Simulation summary

alpha-magnesium sulfate by mBJ => mean electron effective mass 0.57 m_e
HfZr3O8 (C2/m) by HSEsol => calculated smallest direct gap 5.201 eV
WMo3SSe7, sheet, -1% biaxial strain in its plane by LAK (remark: doubtful) => electron affinity 4.0 eV
B6O (boron suboxide) (R-3m, rhombohedral) by BLYP => mean electron effective mass 0.36 m_e
Pb2ZrTiO6 (PZT 50/50) (P4mm, tetragonal) by GGA-PBE => density 7.564 g/cm³, mean distance to the nearest neighbour 2.044 Å, lattice constant a 5.665 Å, mean distance from the Zr site to its 6 nearest neighbours 2.144 Å
zinc-blende cadmium sulfide, +3% biaxial strain in the (001) plane, other dimensions held by PBE0 => calculated smallest direct gap 2.271 eV; vs experimental value: unstrained CdS (cubic, F-43m): band gap 2.5 eV (direct)
Pd2NiPtGe4 (Pm, monoclinic) by GGA-PBE (remark: doubtful: it includes the strain energy of another functional's geometry) => formation energy -0.4 eV/atom
PbTiBr6 (P312, trigonal) by MS2 (remark: doubtful: it includes the strain energy of another functional's geometry) => formation energy -1.2 eV/atom
Th2N2Se (I4/mmm, tetragonal) by GGA-PBEsol => static dielectric constant 42
Bi3SbTe6 (Pm, monoclinic), -1.2% uniaxial strain along [100] by r2SCAN+D3(BJ) => volume 34 Å³/atom
CuAu-ordered Ga2PAs, +0.8% biaxial strain in the (001) plane by HSE06@PBE => calculated band gap 1.5 eV; vs experimental value: unstrained Ga2PAs (alloy, F-43m): band gap 2.0 eV (300 K)
graphite (C) (P63/mmc), +1.12% shear strain between [1-100] and [11-20] by r2SCAN+rVV10 (remark: without LO-TO splitting) => highest zone-center phonon frequency 1611 cm-1; vs experimental value: unstrained C (hexagonal graphite, P63/mmc): highest zone-centre phonon 1588 cm⁻¹ (298 K, E1u mode, infrared-active, infrared reflectance)
ZrMoRu2N2 (P4mm, tetragonal), at 2 GPa by DFT-LDA => lattice constant a 2.958 Å, lattice constant c 8.365 Å, density 9.469 g/cm³, mean distance to the nearest neighbour 2.049 Å, shortest distance from Zr to its first shell of neighbours 2.135 Å, longest distance from Zr to its first shell of neighbours 2.135 Å
PbSb2S2Te2 (R3m) by rev-vdW-DF2 => volume 28 Å³/atom
InGaSSe (P-6m2, hexagonal), at 4 GPa by r2SCAN0 => calculated band gap 2.4 eV
YAl5N6 (C2/m) by DFT-LDA => calculated band gap 1.7 eV